Calculated properties

DFT-r2SCAN gives Hf3TiPt6 (Amm2) a calculated band gap of 0.0 eV.
optB86b-vdW gives PtCoO2 delafossite (+1.12% shear, axes [1-100] and [0001]) a calculated band gap of 0.0 eV. Measurements on unstrained PtCoO2 (delafossite 3R, R-3m) find a band gap of 0 eV (metallic, no gap).